Calculated properties

N<sub>5</sub>Nb<sub>2</sub>Ti<sub>3</sub> (space group I4/mmm, #139) was studied in DFT-PBE (remark: doubtful: it includes the strain energy of another functional's geometry), where its formation enthalpy equals -1.6 eV per atom. Within optB86b-vdW, a 2D slab of Ga<sub>2</sub>SeTe (space group R3m, #160) (3 layers) is found to have a calculated minimum direct band gap of 0.592 eV. As measured, GaTe0.5Se0.5 (alloy, monoclinic, C2/m) has a band gap of 1.8 eV (nanostructure, photoluminescence). The (010) face of GeTa<sub>2</sub>Te (space group Imm2, #44) (3.6 Å film) was studied in DFT-PBE, where its vacuum work function equals 4.4 eV. The (11-20) face of AlN<sub>2</sub>Sc (space group P3m1, #156) (5.0 Å film) was studied in DFT-PBEsol, where its ionization potential (IP) equals 4.3 eV. Within DFT (r2SCAN), CN<sub>2</sub>Zr<sub>3</sub> (space group P6<sub>3</sub>22, #182) (remark: doubtful: it includes the strain energy of another functional's geometry) is found to have a formation enthalpy of -1.6 eV per atom. Within DFT (r2SCAN), Al<sub>2</sub>InO<sub>6</sub>Sc (space group Cm, #8) is found to have a volumetric mass density of 4.749 g cm⁻³, a nearest-neighbor distance averaged over all atoms of 1.880 angstrom and a mean interatomic distance between scandium and its 6 nearest neighbouring atoms of 2.148 angstrom. Within HSE06@PBE, the (001) face of cotunnite-type BaI<sub>2</sub> (16.3 Å film) is found to have an ionization potential (IP) of 6.6 eV. Within DFT-PBEsol, Te<sub>5</sub>Tl<sub>2</sub> (space group I4/m, #87) is found to have a polycrystalline shear modulus in the Voigt-Reuss-Hill approximation of 10.82 GPa, an isotropic Young's modulus in the Voigt–Reuss–Hill (VRH) scheme of 27.39 GPa, a C11 of 39.78 GPa, a C12 of 6.34 GPa, a C13 of 9.58 GPa and a C33 of 45.25 GPa. Sc2TiSiO7 (space group Cm) was studied in SevenNet-0 (machine-learned potential), where its polycrystalline shear modulus in the Voigt-Reuss-Hill approximation equals 53.78 GPa, its isotropic Young's modulus in the Voigt–Reuss–Hill (VRH) scheme equals 142.3 GPa, its Γ-point frequency of the computational cell's topmost phonon branch equals 948.1 cm-1, its VRH Poisson's ratio equals 0.323, its aggregate compressional wave velocity V<sub>P</sub> equals 7.866 km s⁻¹ and its transverse acoustic velocity v<sub>T</sub> in polycrystalline form equals 4.021 km s⁻¹. Within MACE-MPA-0 (machine-learned potential), CdMg<sub>9</sub>O<sub>12</sub>Zn<sub>2</sub> (space group C2/m, #12) is found to have a formation enthalpy of -2.4 eV per atom. Within hybrid DFT (HSE06), a S atom occupying a Br lattice site in a sheet of AuBr (1 in 18) (remark: doubtful: the k-mesh, or the interpolation on it, may be too coarse) is found to have a calculated gap between the highest occupied and lowest unoccupied levels of 0.243 eV, a net magnetic moment of the simulation cell (spin only) of 1 μB and a highest spin magnetic moment among all atomic sites of 0.089 μB. Within hybrid DFT (HSE06), the (11-20) face of AlAsGaSb (space group P3m1, #156) (8.4 Å film) is found to have an ionization potential (IP) of 5.5 eV. Within DFT-PBE, a (10-10) film of ZrN (about 8 Å thick, with Hf for the outermost Zr) is found to have a nearest-neighbor distance averaged over all atoms of 2.234 angstrom, a thickness excluding van der Waals radii of 6.862 angstrom and a nearest-neighbour distance from a substitution site to the rest of the slab of 2.188 angstrom. GaAlSe3 (space group Cc) was studied in DFT-PBE, where its elastic Debye temperature θ<sub>D</sub> equals 237.6 K. Within PET-OMAD-S (machine-learned potential), the (11-20) surface of TaNbC2 (space group P-6m2) (5.5 Å film) is found to have a specific surface energy of 2.2 J m-2. Within DFT-PBE, the (100) face of CoNiSi<sub>6</sub>Ti (space group I4mm, #107) (5.5 Å film) is found to have a nearest-neighbor distance averaged over all atoms of 2.347 angstrom, a film thickness measured between the outermost atomic centers of 3.872 angstrom and a minimum nearest-neighbour distance of 2.243 angstrom. Within DFT (r2SCAN), the (001) face of baddeleyite-type HfO<sub>2</sub> (10.4 Å film) (remark: doubtful: it includes the strain energy of another functional's geometry) is found to have a specific surface energy of 1.7 J m-2. Within DFT-PBEsol, the (010) surface of Ba2LaSbO6 (space group C2/m) (6.1 Å film) is found to have an ionization potential (IP) of 4.6 eV. A neutral vacancy on the Cu sublattice (site 1 of 2) in CdCu<sub>8</sub>Mg<sub>3</sub> (space group P-4m2, #115) (24-atom cell, from the pure elements) was studied in PET-OMAD-S (machine-learned potential), where its E<sub>f</sub> equals 1.1 eV. A Mg atom occupying an In lattice site in CuPt-ordered AlInP<sub>2</sub> (1 in 7) was studied in DFT (LDA) (remark: doubtful: it includes the strain energy of another functional's geometry), where its energy of substitution equals 0.3 eV. Within DFT (r2SCAN), AgAs<sub>2</sub>CeZn (space group P3m1, #156) is found to have a highest spin magnetic moment among all atomic sites of 0.956 μB. An As atom occupying a S lattice site in GaPSZn (space group R3m, #160) (1 in 7) was studied in DFT (r2SCAN), where its energy of substitution equals 2.5 eV. Neutral Cl on the N site in ClCu<sub>2</sub>N<sub>2</sub>Sc (space group P-6m2, #187) (24-atom cell) was studied in DFT-PBEsol, where its DOS within ~0.4 eV of E<sub>F</sub> equals 0.678 states/eV per atom. Within DFT (LDA), a P atom occupying a Se lattice site in Cu<sub>2</sub>OSe (space group C2, #5) (1 in 8) is found to have a length of lattice vector a of 4.412 angstrom, a b lattice parameter of 4.406 angstrom, a c lattice constant of 5.756 angstrom, an average nearest-neighbor distance at the 4-coordinate dopant site of 2.242 angstrom and a relative change in volume per atom of -1.195 %.